DFT results

We ran r2SCAN+rVV10 on zinc-blende cadmium sulfide and found that its volume is 25 Å³/atom. When CdS (F-43m) is measured, the volume is 24.81 Å³/atom (diffraction). We ran r2SCAN+rVV10 on spinel cobalt(II,III) oxide and found that its volume is 9 Å³/atom. Measurements on it find a volume of 9.43 Å³/atom (296 K, diffraction). We ran r²SCAN on scheelite-type sodium yttrium molybdate (I4̄) and found that its volume is 13 Å³/atom. When triclinic PbCuAsO₄ (P1̄) is calculated with r2SCAN+rVV10, the volume is 15 Å³/atom.